Volume: theory against experiment

Pb4(CO3)Cl6·H2O (P21/m). Calculations give 18.55 Å³/atom with r2SCAN+rVV10. Measurements give 18.94 Å³/atom (diffraction).

Sb2O(SO4)2 (P41212). Calculations give 14.79 Å³/atom with r²SCAN, 14.02 Å³/atom with r2SCAN+rVV10, 15.93 Å³/atom with HSE and 14.87 Å³/atom with GGA-PBEsol. Experiment gives 14.23 Å³/atom (diffraction).

N2S3Cl (Pbca). Calculations give 18.89 Å³/atom with r2SCAN+rVV10 and 18.67 Å³/atom with HSE06+D3. In the lab it is 19.44 Å³/atom (diffraction).

Ca3Ni3Si2 (Pnma). Calculations give 20.37 Å³/atom with r²SCAN. Experiment gives 20.84 Å³/atom (diffraction).

Na2Mg(PO4)F (Pbcn). Calculations give 11.49 Å³/atom with r²SCAN. In the lab it is 11.78 Å³/atom (diffraction).

delta-NbN. Calculations give 10.34 Å³/atom with LDA, 10.73 Å³/atom with r²SCAN, 10.8 Å³/atom with GGA-PBE, 10.5 Å³/atom with PBE0 and 10.64 Å³/atom with vdW-DF-cx. Experiment gives 10.52 Å³/atom (diffraction).

YbNiSb (F-43m). Calculations give 21.62 Å³/atom with SevenNet-l3i5 (machine-learned potential), 20.68 Å³/atom with r2SCAN+rVV10, 20.46 Å³/atom with GGA-PBEsol, 21 Å³/atom with r²SCAN and 20.59 Å³/atom with PET-OMat-S (machine-learned potential). Experiment gives 20.23 Å³/atom (diffraction).

C5Cl3MnO5Sn (P21/c). Calculations give 18.81 Å³/atom with r2SCAN+rVV10 and 19.18 Å³/atom with rVV10. Experiment gives 20.69 Å³/atom (diffraction).

C2H2F3KO4S (P21/c). Calculations give 13.2 Å³/atom with r2SCAN+rVV10. In the lab it is 13.96 Å³/atom (130 K, diffraction).

perovskite BaUS3. Calculations give 28.48 Å³/atom with r²SCAN, 28.19 Å³/atom with GGA-PBE and 28.08 Å³/atom with r2SCAN+rVV10. Measurements give 27.70 Å³/atom (100 K, diffraction).

C8H7N5O2 (P-1). Calculations give 9.9 Å³/atom with r2SCAN+rVV10. Experiment gives 10.39 Å³/atom (173 K, diffraction).

Tl2S (P-3m1). Calculations give 29.04 Å³/atom with a learned potential, on a structure that the potential relaxed and DFT didn't, by a learned potential, on a structure that it relaxed and DFT didn't. Measurements give 28.71 Å³/atom (diffraction).